Cu2Se3 (Cmcm); LDA; DOS within ~0.2 eV of EF: 0.484 states/eV per atom
LaRhPtSi2 (P4/nmm); SevenNet-l3i5 (machine-learned potential) (remark: without LO-TO splitting); ω_max(Γ): 330 cm-1
PbHg3SSe3 (P3m1); PET-MAD-S 1.6+D3(BJ) (machine-learned potential); volume per atom: 31 Å^3/atom
Mg3Sn2ZnO6 (P4mm), under an applied pressure of 1.5 GPa; r2SCAN; orientationally averaged effective hole mass (harmonic average): 1.991 m_e
SrAg2SeTe (P3m1), (10-10)-plane biaxial strain: +3%; rev-vdW-DF2; strain energy: 10.03 meV per atom; average in-plane normal stress (+ tensile, − compressive): 1.906 GPa
Cs2LuScS4 (R-3m); HSEsol; calculated E_gap: 2.6 eV
C6H10Br2N2Pt (P21/c); HSE06+D3; calculated E_gap: 4.0 eV
Hf4Ir3RhPt4Zn4 (P-43m); vdW-DF-cx; DOS within ~0.4 eV of EF: 0.528 states/eV per atom
Fe2PtNi5 (Cmmm), (001)-plane biaxial strain: +0.5%; EAM (force field); volume per atom: 11 Å^3/atom
gamma′-tetracobalt nitride, under an applied pressure of 12 GPa; PBEsol+DMFT; calculated E_gap: 0.0 eV
Mg2PN3 (Cmc21), +1.2% uniaxial strain along [010]; RS-DDH; calculated lowest direct band-gap energy E_dir: 6.438 eV
Ti6InBi (Pm-3); PBEsol; bulk modulus B0: 118 GPa
La2OsRhSi4 (Amm2), [100] axis strained uniaxially by +1%; r2SCAN; distance from Os to its farthest first-shell neighbor: 2.420 Å; mean strain normal to the load axis: -0.302 %
boron monosulfide (Fmm2); vdW-DF3-opt1; volume per atom: 14 Å^3/atom
Al6Se5S (P3m1), -3% biaxial strain in the (0001) plane; LDA; orientationally averaged effective hole mass (harmonic average): 0.674 m_e
VRuCoAg (Pmmm); PET-OMat-S (machine-learned potential); volume per atom: 14 Å^3/atom
Ni2Ag2In5Bi (P3m1), (0001)-plane biaxial strain: -3%; r²SCAN+rVV10 (remark: doubtful); DOS within ~0.2 eV of EF: 0.449 states/eV per atom; strain energy: 13.90 meV per atom
Ga4B3N6Sb (R3m); PET-OMat-S (machine-learned potential); wavenumber of the lowest-lying optical phonon at the Brillouin zone centre (negative if imaginary): 40.72 cm-1
Hf4TiAl3 (Fmmm); r2SCAN; DOS within ~0.2 eV of EF: 0.939 states/eV per atom
NbHfPt2Te8 (C2/m); rVV10; E_form: -0.4 eV per atom
In2Ga2Al3P7 (R3m); WC; E_form: -0.4 eV per atom
Pb3Sb2O8 (C2/m); TM; electron band mass: 0.41 m_e
carbon dioxide (Pnma), under an applied pressure of 3 GPa; rVV10 (remark: without LO-TO splitting); ω_max(Γ): 2335 cm-1 [expt.: CO2 (alpha-CO2 (cubic), Pa-3): highest zone-centre phonon 2344 cm⁻¹ (film, 65 K, infrared transmission spectroscopy)]
Pb4GeS2Se3 (R-3m), -0.5% biaxial strain in the (11-20) plane; PBEsol; strain energy: 0.457 meV per atom; average in-plane normal stress (+ tensile, − compressive): -0.570 GPa
Ti3Sn (Pm-3m), -0.8% biaxial strain in the (001) plane; vdW-DF2; strain energy: 0.562 meV per atom; average in-plane normal stress (+ tensile, − compressive): -0.455 GPa
NiIn2AlO6 (R3); PBEsol; calculated E_gap: 0.0 eV
In6P4AsSb (P3m1), (0001)-plane biaxial strain: -3%; HSE06; calculated E_gap: 0.0 eV
Ba3MoO6 (C2/m), shear strain of +4.5% between the [100] and [010] directions; r2SCAN; calculated E_gap: 2.4 eV
TaCoGe2 (P4/nmm), keeping the HfCoGe2 lattice; r2SCAN; avg. NN distance rNN: 2.550 Å; mean bond length between the Ta site and its 12 nearest neighbours: 2.862 Å
Hf3Zr3PtCu (R3); PBEsol; wavenumber of the lowest-lying optical phonon at the Brillouin zone centre (negative if imaginary): 74.93 cm-1
LaTaP2 (R-3m); r2SCAN; bulk modulus B0: 124 GPa
Pt2Si (I4/mmm), +2% uniaxial strain along [110]; PBEsol; DOS within ~0.2 eV of EF: 0.320 states/eV per atom; average electron speed at the Fermi level: 8.393 10⁵ m/s; strain energy: 6.200 meV per atom; σ (uniaxial, tension positive): 5.966 GPa